10H-ZnS, -0.8% (0001) biaxial strain
functional: DFT-PBE
V/N: 20.0 A^3/atom
experiment: unstrained ZnS (10-layer polytype, P63mc): volume 19.76 Å³/atom (diffraction)

orthorhombic CaMnO3
functional: PBE+U
theoretical lowest unoccupied minus highest occupied band energy on the Brillouin-zone sampling grid (can exceed the band gap, 0 if smaller than 0.1 eV): 0.50 eV

half-Heusler MgPtSb (F-43m)
functional: AM05
lowest Γ-point phonon frequency excluding acoustic modes (imaginary reported as negative): 137.0 cm-1

tetragonal hafnium zirconium sulfide (HfZr3S8) (I-42m), pressurized to 1 GPa
functional: DFT-PBEsol
V/N: 19.9 A^3/atom

tetragonal strontium chromium oxide (SrCrO4) (I41/amd)
functional: DFT-PBEsol
remark: without LO-TO splitting
top zone-centre optical mode: 931 cm-1
experiment: SrCrO4 (P21/c): highest zone-centre phonon 970 cm⁻¹ (single crystal, Raman spectroscopy)

rhombohedral zirconium niobium nitride (Zr3Nb2N5) (R-3m)
functional: rev-vdW-DF2
remark: doubtful: it includes the strain energy of another functional's geometry
E_f: -1.71 eV/atom

trigonal hafnium zirconium vanadium sulfide (HfZrVS6) (P3m1), keeping the HfZrVSe6 lattice
functional: PBE+D3(BJ)
average nearest-neighbour interatomic distance: 2.517 angstrom
average nearest-neighbor distance at the 3-coordinate S site: 2.517 angstrom

monoclinic As2Te3 (C2/m)
functional: PBE+D3(BJ)
volumetric mass density: 6.444 g/cc
average nearest-neighbour interatomic distance: 2.746 angstrom
unit cell dimension a: 14.07 angstrom
b lattice parameter: 4.035 angstrom
cell parameter along the c axis: 9.726 angstrom
conventional unit cell angle β: 96.25 deg
experiment: density 6.25 g/cm³ (monoclinic), a = 14.337, b = 4.015, c = 9.887 Å (powder diffraction, on the paper's own axes)

cubic Cs2IBr (Fm-3m)
functional: WC
remark: doubtful
directionally averaged hole effective mass (harmonic mean): 1.020 mₑ

trigonal yttrium lutetium oxide (YLuO3) (P3m1), -1.5% (0001) biaxial strain
functional: LAK
directionally averaged hole effective mass (harmonic mean): 0.953 mₑ
strain energy: 6.191 meV per atom
average in-plane stress (σxx + σyy)/2 (tensile > 0): -4.950 GPa

BiIn3Se2Te4 (Imm2)
functional: revPBE
remark: doubtful
average DOS within approximately ±0.2 eV of the Fermi level: 0.519 states/eV per atom

CoNiSi4 (R-3m)
functional: DFT (LDA)
average DOS within approximately ±0.4 eV of the Fermi level: 0.208 states/eV per atom

orthorhombic zirconium tin nitride (Zr3Sn3N8) (Imm2)
functional: DFT-PBE
B0: 176 GPa

Ca2AgAuP2 (P-6m2), on the lattice of Sr2AgAuP2
functional: DFT-PBE
average nearest-neighbour interatomic distance: 2.793 angstrom
average nearest-neighbor distance at the 12-coordinate Ca site: 3.308 angstrom

tetragonal Nb-W-Al compound NbWAl6 (P4/mmm)
functional: DFT-PBEsol
average DOS within approximately ±0.2 eV of the Fermi level: 0.450 states/eV per atom
G_Hill: 91.44 GPa
E_Hill: 226.1 GPa
elastic tensor component C11: 217.7 GPa
elastic tensor component C12: 140.9 GPa
elastic tensor component C13: 70.60 GPa

Pb3HfTi2O9 (P4/mmm)
functional: SevenNet-l3i5 (machine-learned potential)
remark: without LO-TO splitting
top zone-centre optical mode: 702 cm-1

tetragonal GdOBr (P4/nmm), -3% (001) biaxial strain
functional: DFT-HSE06
highest spin moment of any atom: 6.846 μB

tetragonal niobium phosphide (NbP) (I41md), -1.5% (100) biaxial strain
functional: PET-MAD-S 1.6+D3(BJ) (machine-learned potential)
lowest Γ-point phonon frequency excluding acoustic modes (imaginary reported as negative): 183.3 cm-1

PbSb2Te4, sheet
functional: DFT-HSE06
theoretical band gap: 1.13 eV

trigonal platinum sulfide (PtS2) (P-3m1), +1.6% biaxial strain parallel to (0001), zero out-of-plane strain
functional: PET-MAD-S 1.6+D3(BJ) (machine-learned potential)
remark: doubtful: it relaxed to a cell whose proportions differ from the given one's by over 8%
lowest Γ-point phonon frequency excluding acoustic modes (imaginary reported as negative): 298.4 cm-1

monoclinic Al4P3As (Cm)
functional: DFT-r2SCAN
remark: doubtful
average electron effective mass: 0.32 mₑ

L12 AuCu3 (Pm-3m), -1.6% biaxial strain in the (001) plane
functional: PET-OMat-S (machine-learned potential)
V/N: 13.3 A^3/atom
experiment: unstrained AuCu3 (Pm-3m): volume 13.08 Å³/atom (diffraction)

hexagonal Ru-Co-Ni compound RuCoNi2 (P-6m2)
functional: DFT-PBEsol
E_f: 0.13 eV/atom

tetragonal Rb2IBr (P4/mmm)
functional: SevenNet-0 (machine-learned potential)
B0: 13 GPa